According to MS2, aluminate sodalite WAl6Ca4O16 in I-43m has a volume of 15.2 Å³/atom. As measured, WAl6Ca4O16 (I-43m) has a volume of 14.85 Å³/atom (diffraction).